DFT results

crystal & symmetry & case & theory & remark & result & lab value \\
\hline
Cd$_3$HgSb$_4$As$_4$ & R3m & +3% biaxial strain in the (0001) plane & AM05 & doubtful & energy relative to the unstrained cell 9.542 meV/atom & - \\
Na$_4$CaSb$_2$ & R$\bar{3}$m & - & PET-OMAD-S (machine-learned potential) & - & energy of formation -0.55 eV/atom & - \\
Sn$_2$Se$_3$S & C2 & - & hybrid DFT (HSE06) & doubtful: it includes the strain energy of another functional's geometry & energy of mixing from SnSe2 and SnS2 in the I-42d structure 1.563 meV/atom & - \\
Ta$_2$Se & P4/nmm & - & r2SCAN+D3(BJ) & - & volume 18.7 Å³/atom & volume 18.67 Å³/atom (diffraction) \\
MgHg2Se3 & Cm & - & DFT (r2SCAN) & - & highest zone-centre vibration of the computed cell 282.6 cm⁻¹ & - \\
Zr$_3$TiAg$_2$Cu$_2$ & I4mm & - & PET-OMat-S (machine-learned potential) & - & shear modulus (Hill average) 43.33 GPa; Young's modulus (Hill average) 114.3 GPa; highest zone-centre vibration of the computed cell 236.8 cm⁻¹; energy of mixing from Ti2AgCu and Zr2AgCu in the P4mm structure 18.95 meV/atom; Poisson's ratio (Hill average) 0.320; longitudinal speed of sound in a polycrystal 4.638 km/s & - \\
Ti$_3$S$_4$Te$_2$ & P3m1 & - & HSE06+D3(BJ) & - & energy of formation -1.33 eV/atom & - \\
alpha-Ti & P63/mmc & +1.5% biaxial strain in the (10-10) plane, other dimensions held & DFT (PBEsol) & - & phonon-limited resistivity at 300 K 52.1 μΩ cm & unstrained Ti (hcp, P63/mmc): resistivity 43.1 μΩ cm \\
CaZnOS & P6$_3$mc & - & PET-MAD-S 1.6 (machine-learned potential) & - & volume 17.2 Å³/atom & - \\
Al$_5$As$_4$Sb & Imm2 & - & DFT (LDA) & - & hole mass (harmonic mean over directions) 0.336 m_e & - \\
Ba$_4$SrO$_5$ & I4/m & +3.38% shear strain between [110] and [001] & r2SCAN+D4 & - & lowest optical phonon at the zone centre (negative if imaginary) 74.93 cm⁻¹; mean electronic relative permittivity 3.840; long-wavelength refractive index (mean over directions) 1.960 & - \\
Zn2Ge & Fm-3m & on the lattice of Zn2Si & hybrid DFT (HSE06) & - & lowest optical phonon at the zone centre (negative if imaginary) 145.9 cm⁻¹ & - \\
ScIn$_3$O$_6$ & R3 & on the lattice of YIn3O6 & DFT (r2SCAN) & without LO-TO splitting & top optical phonon 570 cm-1 & - \\
Mg$_2$YN & R$\bar{3}$m & - & RPA@r2SCAN & - & energy of formation -0.36 eV/atom & - \\
KLaCs$_2$I$_6$ & R3 & - & DFT (PBEsol) & - & shear modulus (Hill average) 2.48 GPa; Young's modulus (Hill average) 6.78 GPa; elastic constant C11 16.32 GPa; elastic constant C12 11.14 GPa; elastic constant C13 7.45 GPa & - \\
SrZn$_2$GaSi & I4mm & +0.8% uniaxial strain along [100] & DFT (PBEsol) & without LO-TO splitting & top optical phonon 319 cm-1 & - \\
Zr$_2$ScPt$_3$Pd$_3$In$_3$ & Imm2 & - & MACE-MPA-0 (machine-learned potential) & - & volume 18.2 Å³/atom & - \\
NaCdClBr$_2$ & P2$_1$/m & - & MACE-MPA-0 (machine-learned potential) & - & energy of formation -1.36 eV/atom & - \\
Cs$_3$ClBr$_2$ & P$\bar{3}$m1 & - & DFT (r2SCAN) & doubtful & hole mass (harmonic mean over directions) 2.346 m_e & - \\
In4AlSb5 & I-4m2 & - & LAK & - & hole mass (harmonic mean over directions) 0.097 m_e & - \\
Mo$_3$Rh$_5$ & Amm2 & - & hybrid DFT (HSE06) & - & volume 14.0 Å³/atom & - \\
In₃SSeTe & P3m1 & - & DFT (PBEsol) & - & elastic constant C44 17.03 GPa; Drude plasma energy (mean over directions) 5.351 eV; Drude plasma energy (in the basal plane) 5.211 eV; Drude plasma energy (along c) 5.620 eV; resistivity times mean free path, ρλ (mean over directions) 14.15 10⁻¹⁶ Ω m²; resistivity times mean free path, ρλ (in the basal plane) 14.55 10⁻¹⁶ Ω m² & - \\
RhPdCuAl & F$\bar{4}$3m & at 12 GPa & DFT (r2SCAN) & without LO-TO splitting & top optical phonon 319 cm-1 & - \\
CaF$_2$ & Fm$\bar{3}$m & - & RPA@r2SCAN & - & energy of formation -4.19 eV/atom & formation enthalpy -1228 kJ/mol, or -4.2425 eV/atom (298 K) \\